Eu<sub>2</sub>GeS<sub>4</sub> (space group P2<sub>1</sub>, monoclinic) by DFT-r2SCAN → atomic volume 24.6 Å³ per atom; vs lab value: Eu2GeS4 (P21/m): volume = 24.56 Å³/atom (diffraction)
Sr2FeAlO6 (space group P4/mmm) by DFT-r2SCAN → atomic volume 10.8 Å³ per atom
AcCe<sub>3</sub>Te<sub>2</sub>F<sub>8</sub> (space group P3m1, trigonal) by r2SCAN+U → atomic volume 18.2 Å³ per atom
PdBa<sub>2</sub>O<sub>2</sub>Cl<sub>2</sub> (space group I4/mmm, tetragonal) by DFT-PBE → atomic volume 21.3 Å³ per atom
ZnNaN (space group Pmn2<sub>1</sub>, orthorhombic) by r2SCANh → atomic volume 14.0 Å³ per atom
CsTlI3 (space group #221) by r2SCAN+rVV10 → atomic volume 46.2 Å³ per atom
Ag3SO4 (space group Fm-3m) by r2SCAN+D4 → atomic volume 13.6 Å³ per atom
Eu<sub>2</sub>SF<sub>2</sub> (space group P-3m1, trigonal) by DFT-r2SCAN → atomic volume 20.0 Å³ per atom
KRbF<sub>4</sub> (space group P4/nbm, tetragonal) by PBE0 → atomic volume 18.4 Å³ per atom
Gd4Pt3Bi4 (space group P-43m) by DFT-r2SCAN → atomic volume 27.1 Å³ per atom
Li7Ni2Rh5B4 (space group Amm2) by DFT-r2SCAN → atomic volume 11.6 Å³ per atom
Mn<sub>2</sub>LaCaO<sub>6</sub> (space group P2<sub>1</sub>/m, monoclinic) by DFT-r2SCAN → atomic volume 11.2 Å³ per atom
Ni3C (space group R-3c) by DFT-PBE → atomic volume 9.9 Å³ per atom
IrMgLaLiO<sub>6</sub> (space group R3, rhombohedral) by DFT-r2SCAN → atomic volume 11.6 Å³ per atom
Sr3Cr2O8 (space group C2) by r2SCAN+U → atomic volume 13.8 Å³ per atom; vs lab value: Sr3Cr2O8 (R-3m): volume = 13.89 Å³/atom (diffraction)
MgSiTe3 (space group #12) by vdW-DF3-opt2 → atomic volume 33.5 Å³ per atom
Cr<sub>2</sub>CsCl<sub>4</sub>F<sub>3</sub> (space group I4<sub>1</sub>/amd, tetragonal) by r2SCAN+U+rVV10 → atomic volume 20.4 Å³ per atom
Hf3TaO4N3 (space group R3m) by DFT-HSE06 → atomic volume 15.1 Å³ per atom
BiNdBa<sub>2</sub>O<sub>6</sub> (space group P2<sub>1</sub>/c, monoclinic) by DFT-PBE → atomic volume 17.1 Å³ per atom
Fe<sub>2</sub>CuLiTeS<sub>3</sub> (space group P222<sub>1</sub>, orthorhombic) by DFT-r2SCAN → atomic volume 20.7 Å³ per atom
VNbF<sub>7</sub> (space group Cmcm, orthorhombic) by r2SCAN+U → atomic volume 13.8 Å³ per atom
NaNO<sub>3</sub> (space group C2/c, monoclinic) by DFT-r2SCAN → atomic volume 12.7 Å³ per atom; vs lab value: NaNO3 (R-3c): volume = 12.48 Å³/atom (293 K, diffraction)
GdAg2Cd4 (space group I4/mmm) by DFT-r2SCAN → atomic volume 21.2 Å³ per atom
K2NiP2 (space group Cmcm) by DFT-PBE → atomic volume 25.1 Å³ per atom; vs lab value: volume = 24.76 Å³/atom (diffraction)
GaAlN2 (space group P3m1) by DFT-PBE → atomic volume 11.2 Å³ per atom
Cs2Ge2SiSe5 (space group P-421m) by DFT-PBE → atomic volume 37.5 Å³ per atom
MnEu<sub>4</sub>S<sub>5</sub> (space group I4, tetragonal) by DFT-PBE → atomic volume 23.7 Å³ per atom
Ba<sub>7</sub>O<sub>2</sub>H<sub>7</sub>Cl<sub>3</sub> (space group R3m, rhombohedral) by r2SCAN+rVV10 → atomic volume 22.8 Å³ per atom
LaBaS<sub>2</sub>Cl (space group Pnma, orthorhombic) by r2SCAN+rVV10 → atomic volume 27.7 Å³ per atom
AlLaTeO<sub>6</sub> (space group P312, trigonal) by DFT-r2SCAN → atomic volume 13.0 Å³ per atom
TaMg<sub>2</sub>LuN<sub>4</sub> (space group P4<sub>1</sub>22, tetragonal) by DFT-r2SCAN → atomic volume 11.2 Å³ per atom
Mn3BeAlSi4 (space group Fdd2) by DFT-PBE → atomic volume 11.3 Å³ per atom